Simulation summary

Within HSE06, Pb6SnSe7 [I4/mmm] is found to have a CBM effective mass of 0.14 m0.
Sb2O2S [C2/c] was studied in PBEsol, where its softest optical mode frequency at q = 0 (negative if unstable) equals -44.12 cm^-1.
Within BLYP, MgLaPd2Ge2 [P-3m1] is found to have a formation energy of -0.74 eV per atom.
YCo2P2 [I4/mmm] was studied in r2SCAN+rVV10, where its DOS within ~0.2 eV of E<sub>F</sub> equals 0.314 states/eV per atom, its spin polarization P close to the Fermi level equals 5.00 % and its highest spin moment of any atom equals 0.846 μB.
CdZn<sub>5</sub>S<sub>4</sub>Se<sub>2</sub> [P3m1, #156] (on the lattice of MgZn5S4Se2) was studied in DD-PBE0, where its theoretical direct band gap equals 2.052 eV.
Within r2SCAN, intermetallic Mo<sub>2</sub>Al<sub>3</sub> [Fdd2, #43] is found to have an electron-phonon resistivity at 300 K of 78.4 uOhm cm.
NiCoO2 [R-3m] was studied in LDA (remark: without LO-TO splitting), where its ω<sub>max</sub>(Γ) equals 754 cm^-1.
Cs<sub>4</sub>H<sub>4</sub>TeS<sub>3</sub> [Cm, #8] (on the lattice of Rb4H4TeS3) was studied in HSE06, where its softest optical mode frequency at q = 0 (negative if unstable) equals 21.23 cm^-1.
Within PBEsol, ordered MnIn<sub>0.5</sub>Al<sub>0.5</sub> [P4/mmm, #123] is found to have a total magnetic moment per atom of 1.20 μ_B/atom.
Within r2SCAN, intermetallic Bi<sub>4</sub>PdRh [P2/m, #10] is found to have a V/N of 24.9 Å^3/atom.
Within PET-OMat-S (machine-learned potential), zinc tungstate (ZnWO<sub>4</sub>) [I4<sub>1</sub>/a, #88] is found to have a V/N of 11.7 Å^3/atom. In the lab, ZnWO4 (P2/c) shows a volume of 11.03 Å³/atom (diffraction).
Within r2SCANh, vanadium gallium oxide (V<sub>3</sub>GaO<sub>8</sub>) [Cm, #8] (-1.2% uniaxial strain along [010]) is found to have a highest spin moment of any atom of 0.775 μB, a strain energy E<sub>s</sub> of 1.199 meV per atom and a uniaxial stress (+ tensile, − compressive) of -2.629 GPa.
Within TM, Sn<sub>2</sub>PbGeSe<sub>2</sub>Te<sub>2</sub> [Pm, #6] is found to have a theoretical band-gap energy of 0.37 eV.
ordered HgSe<sub>0.25</sub>Te<sub>0.75</sub> [I-42m, #121] was studied in PET-OMAD-S (machine-learned potential), where its V/N equals 33.1 Å^3/atom.
intermetallic W<sub>3</sub>Ru [Fm-3m, #225] was studied in PBEsol (remark: without LO-TO splitting), where its ω<sub>max</sub>(Γ) equals 188 cm^-1.
Cu<sub>2</sub>CdSiSTe<sub>3</sub> [Cm, #8] was studied in PBEsol, where its formation energy equals -0.21 eV per atom.
Within HSE06, Cu4SnP10 [R3m] is found to have a theoretical direct band gap of 1.494 eV.
Within PBEsol, rhombohedral barium titanate (-0.8% biaxial strain in the (11-20) plane) is found to have a theoretical band-gap energy of 2.20 eV. In experiments on unstrained BaTiO3 (tetragonal, P4mm), the band gap is 3.2 eV (approximate).
Within LDA, ordered Hf<sub>0.5</sub>Zr<sub>0.5</sub>STe [P-3m1, #164] is found to have a V/N of 24.0 Å^3/atom.
TiRh2Al3 [P4/mmm] (+1.5% biaxial strain in the (001) plane) was studied in r2SCAN, where its a equals 2.990 Å, its c-axis length equals 9.643 Å, its ρ equals 6.445 g cm⁻³, its mean nearest-neighbor separation equals 2.618 Å, its shortest Ti nearest-neighbour distance equals 2.815 Å and its maximum first-shell bond length around titanium equals 2.990 Å.
Within PET-MAD-S 1.6+D3(BJ) (machine-learned potential), ordered Ga<sub>0.5</sub>Al<sub>0.5</sub>As<sub>0.5</sub>Sb<sub>0.5</sub> [Pmc2<sub>1</sub>, #26] is found to have a bulk modulus K of 60 GPa.
Within PBEsol, elpasolite NaK<sub>2</sub>AlF<sub>6</sub> is found to have a static dielectric constant of 7.4.
intermetallic V<sub>6</sub>Cr<sub>3</sub>Mo [Amm2, #38] was studied in r2SCAN, where its DOS within ~0.4 eV of E<sub>F</sub> equals 1.142 states/eV per atom, its frequency of the highest optical mode at Γ in the computed cell equals 311.1 cm^-1 and its V<sub>3</sub>Cr<sub>2</sub>–V<sub>3</sub>Mo<sub>2</sub> mixing energy (I4/mmm endmembers as reference) equals 16.56 meV per atom.
Within PBEsol, NaCl-type gallium nitride (-2% biaxial strain in the (111) plane) is found to have a V/N of 9.1 Å^3/atom. When unstrained GaN (P63mc) is measured, the volume is 11.52 Å³/atom (diffraction).